When KAlTe₂ (space group I4/mcm, tetragonal) is calculated with PBEsol+D3(BJ), the volume per atom is 28.8 Å3/atom.
When Ti₂SiTe₆ (space group C2/m, monoclinic) is calculated with GGA-PBE, the volume per atom is 28.2 Å3/atom.
We ran GGA-PBEsol on In₃PAs₂ (space group P3m1, trigonal) and found that its volume per atom is 27.2 Å3/atom.
When AuSe (C2/m) is measured, the volume is 23.02 Å³/atom (diffraction). When beta-AuSe is calculated with GGA-PBEsol, the volume per atom is 22.2 Å3/atom.
When In₂Sc₂GaAlN₆ (space group Cm, monoclinic) is calculated with GGA-PBE, the volume per atom is 13.9 Å3/atom.
When Ni₃Ag (space group Pm3̄m, cubic) is calculated with GGA-PBEsol, the volume per atom is 11.9 Å3/atom.
When Ga₂Al₃AsSb₄ (space group R3m, rhombohedral) is calculated with MACE-MPA-0 (machine-learned potential), the volume per atom is 28.5 Å3/atom.
Experiment gives Ba2ZrO4 (I4/mmm) a volume of 17.16 Å³/atom (diffraction). We ran GGA-PBEsol on Ruddlesden-Popper Ba₂ZrO₄ (space group I4/mmm, tetragonal) and found that its volume per atom is 16.6 Å3/atom.
We ran PBE+D3(BJ) on NbTaS₃Se (space group Pm, monoclinic) and found that its volume per atom is 19.5 Å3/atom.
We ran GGA-PBEsol on EuVSe4 (space group I41/amd) and found that its volume per atom is 28.0 Å3/atom.
We ran GGA-PBE on ordered InP₀.₅As₀.₅ (space group Cm, monoclinic) and found that its volume per atom is 27.8 Å3/atom.
We ran GGA-PBEsol on Ga₂ScAlO₆ (space group P1, triclinic) and found that its volume per atom is 10.8 Å3/atom.
In experiments on Ni2MgSn (Fm-3m), the volume is 14.17 Å³/atom (diffraction). We ran GGA-PBEsol on Ni₂MgSn (space group Fm3̄m, cubic) and found that its volume per atom is 14.1 Å3/atom.
When CsAuZrN₂ (space group P4̄m2, tetragonal) is calculated with GGA-PBEsol, the volume per atom is 21.3 Å3/atom.
When Sn₂Si₃CGe₄ (space group Cm, monoclinic) is calculated with GGA-PBEsol, the volume per atom is 20.9 Å3/atom.
We ran GGA-PBE on In₂AlN₃ (space group Cmc2₁, orthorhombic) and found that its volume per atom is 13.9 Å3/atom.